Compound	Symmetry	Case	Theory	Remark	Result	expt.
LuRbSe2	R-3m	-	DFT-PBE	-	lowest q = 0 optical phonon frequency ν_opt (minus sign if imaginary) 63.09 cm^-1	-
rutile ZnF2	-	+3% [001] uniaxial strain	DFT-PBE	without LO-TO splitting	highest Γ-point phonon frequency 485 cm^-1	unstrained ZnF2 (rutile, P42/mnm): highest zone-centre phonon 522 cm⁻¹ (single crystal, B2g mode)
Sc2Ru3Cu3C2	P-4m2	-	WC	-	near-Fermi-level density of states (DOS, window half-width ≈ 0.2 eV) 0.339 states/eV per atom	-
B2 TlCa	-	-	PBE+D3(BJ)	without LO-TO splitting	highest Γ-point phonon frequency 138 cm^-1	-
10H-ZnS	P63mc	+0.8% biaxial strain in the (0001) plane	HSE06@PBE	-	calculated minimum direct energy gap 3.232 eV	unstrained ZnS (sphalerite, F-43m): band gap 3.6 eV
Ni6FeMn	P4/mmm	+1% [001] uniaxial strain	DFT (LDA)	-	net magnetic moment μ 1.1 μB/atom	-
Pb3ZrTi2O9	Pmm2	+1% biaxial strain in the (100) plane	DFT (r2SCAN)	-	longest Pb bond length in the first coordination shell 2.915 Å; (100) out-of-plane strain -0.755 %	-
Ga3Al3Sb3Bi2As	Cm	-	DFT-PBE	-	calculated band-gap energy 0.0 eV	-
Al5GaN3P3	Cm	biaxial ε∥ = +0.5%, (001) plane	DFT-PBEsol	-	E_strain 0.375 meV atom⁻¹; average of the two in-plane principal stresses (tension taken as positive) 0.866 GPa	-
ScLa3	Imm2	+2.4% [010] uniaxial strain	SCAN	-	mean carrier speed at the Fermi energy 1.880 10⁵ m/s	-
Pb2CGe	P6_3mc	-	PET-OMat-S (machine-learned potential)	without LO-TO splitting	highest Γ-point phonon frequency 404 cm^-1	-
Ta2Br	C2/m	-	DFT (r2SCAN)	-	volume 19 Å^3/atom	-
AlGa2Sb2As	P3m1	-	PET-OMAD-S (machine-learned potential)	without LO-TO splitting	highest Γ-point phonon frequency 351 cm^-1	-
Pb2NaCsI6	P4/mmm	-	DFT-PBEsol	-	E_f -1.0 eV/atom	-
Y2NBr3	Ibam	-	SevenNet-l3i5 (machine-learned potential)	-	lowest q = 0 optical phonon frequency ν_opt (minus sign if imaginary) -44.35 cm^-1	-
Ga3PAs2	Cm	-1% [010] uniaxial strain	DFT-PBE	without LO-TO splitting	highest Γ-point phonon frequency 343 cm^-1	-
GeSi3C4	P3m1	(0001) biaxial strain, ε∥ = +1.5%, ε⊥ = 0	PET-MAD-S 1.6 (machine-learned potential)	-	E_strain 8.183 meV atom⁻¹; average of the two in-plane principal stresses (tension taken as positive) 7.880 GPa	-
GeSe2	I-42d	+4.5% [001] uniaxial strain	DFT-PBE	-	a 5.892 Å; unit-cell edge length c 10.09 Å; ρ 4.374 g/cm3; mean nearest-neighbour (NN) spacing 2.406 Å; shortest Se–neighbor distance in the first coordination shell 2.406 Å; longest Se bond length in the first coordination shell 2.406 Å	unstrained GeSe2 (I-42d): a = 5.731, c = 9.691 Å (powder X-ray diffraction); unstrained GeSe2 (layered, α-GeS2 type, P21/c): density 4.39 g/cm³
CdZnTe2	P3m1	-3% uniaxial strain along [11-20], other dimensions held	DFT-PBE	-	average electron effective mass 0.07 m0	-
SnMgNa2	P6_3/mmc	biaxial ε∥ = +1.5%, (0001) plane	DFT-PBEsol	-	(0001) out-of-plane strain -0.453 %	-
Cu2Ni	I4/mmm	-	DFT (LDA)	-	volume 11 Å^3/atom	-
Ni4TiSiO8	F-43m	-	DFT-PBEsol	-	E_f -1.6 eV/atom	-
HfO2	Pbcn	-	GLLB-SC	-	calculated band-gap energy 8.0 eV	HfO2 (phase not stated): band gap 5.78 eV
MoWS2Se2	P-6m2	-	DFT (LDA)	-	E_f -0.8 eV/atom	-